At the PBEsol level, FeMnO3 in R3c (remark: not the ground state) shows a ΔHf of -1.45 eV atom⁻¹.
At the r2SCAN level, Al3GaAs2Sb2 in P3m1 shows a ΔHf of -0.37 eV atom⁻¹.
According to PBEsol, PdPtFe2 in Pmmm has a ΔHf of -0.12 eV atom⁻¹.
At the PBE level, Mo3VGe4Si4 in Imm2 shows a ΔHf of -0.27 eV atom⁻¹.
At the PBE level, ZnSr3HF7 in Amm2 (remark: doubtful: it includes the strain energy of another functional's geometry) shows a ΔHf of -3.05 eV atom⁻¹.
At the SCAN level, Ti2HfSiO8 in C2/m (remark: doubtful: it includes the strain energy of another functional's geometry) shows a ΔHf of -3.35 eV atom⁻¹.
According to PBE, Zn3SSe2 in I-4m2 has a ΔHf of -0.76 eV atom⁻¹.
At the vdW-DF2 level, PtSbS3 in C2/m shows a ΔHf of -0.35 eV atom⁻¹.
At the PBE+D3(BJ) level, WSeTe in P-6m2 shows a ΔHf of -0.28 eV atom⁻¹.
At the vdW-DF level, bismuth sulfobromide (BiSBr) in Pmmn shows a ΔHf of -0.75 eV atom⁻¹. Experiment gives BiSBr (Pnma) a formation enthalpy of -168 kJ/mol (give or take 0.02, at 298 K, from decomposition pressures).
According to PBE, YSc4N5 in Immm has a ΔHf of -1.84 eV atom⁻¹.
At the PET-OMat-S (machine-learned potential) level, FeCo3Ni in Cm shows a ΔHf of 0.01 eV atom⁻¹.
At the PBE level, Ti2CuScO6 in I-42m shows a ΔHf of -2.51 eV atom⁻¹.
At the PBEsol level, TiSiC2 in P3m1 (P3m1 order with 12% unlike pairs) (remark: doubtful: it includes the strain energy of another functional's geometry) shows a ΔHf of -0.15 eV atom⁻¹.
According to MACE-MPA-0 (machine-learned potential), FeMnCoS4 in Imma (remark: not the ground state) has a ΔHf of -0.46 eV atom⁻¹.
According to r2SCAN, Ga3As2Sb in I-4m2 has a ΔHf of -0.35 eV atom⁻¹.
According to LAK, Al2CuPt in Cm (remark: doubtful: it includes the strain energy of another functional's geometry) has a ΔHf of -0.61 eV atom⁻¹.
At the SevenNet-0 (machine-learned potential) level, Ti3SrCa2O9 in Amm2 shows a ΔHf of -3.15 eV atom⁻¹.
According to PBE+D3(BJ), VGaS2Se2 in P2/m has a ΔHf of -0.54 eV atom⁻¹.
At the PBEsol level, DyFePt4 in P-6m2 shows a ΔHf of -0.53 eV atom⁻¹.
According to LDA, GaYScN3 in Cm has a ΔHf of -1.52 eV atom⁻¹.
According to SevenNet-0 (machine-learned potential), TaW2Si6 in Fmmm has a ΔHf of -0.40 eV atom⁻¹.
According to PBEsol, TiSnSr2O6 in Amm2 has a ΔHf of -2.69 eV atom⁻¹.
According to r2SCAN, CSi3O8 in R3m (remark: doubtful: it includes the strain energy of another functional's geometry) has a ΔHf of -2.34 eV atom⁻¹.
According to LAK, NbBiSr2O6 in P4/mmm (remark: doubtful: it includes the strain energy of another functional's geometry) has a ΔHf of -2.47 eV atom⁻¹.
According to LDA, HfTiW2Si4 in Pm (remark: doubtful: it includes the strain energy of another functional's geometry) has a ΔHf of -0.41 eV atom⁻¹.
According to PBEsol, NiHf3Si4 in Pm has a ΔHf of -0.64 eV atom⁻¹.
According to PBEsol, Mo2WTaP4 in Pmm2 (remark: doubtful: it includes the strain energy of another functional's geometry) has a ΔHf of -0.75 eV atom⁻¹.
At the PBE level, Zn4P2S in P4/mmm shows a ΔHf of -0.01 eV atom⁻¹.
At the r2SCAN level, AlGaInSb3 in P1 (P1 order with 62% unlike pairs) (remark: doubtful: it includes the strain energy of another functional's geometry) shows a ΔHf of -0.23 eV atom⁻¹.
At the PBEsol level, YLuO3 in P3m1 shows a ΔHf of -3.70 eV atom⁻¹.
At the r2SCAN level, NiCoFe in I4mm (remark: doubtful: it includes the strain energy of another functional's geometry) shows a ΔHf of -0.04 eV atom⁻¹.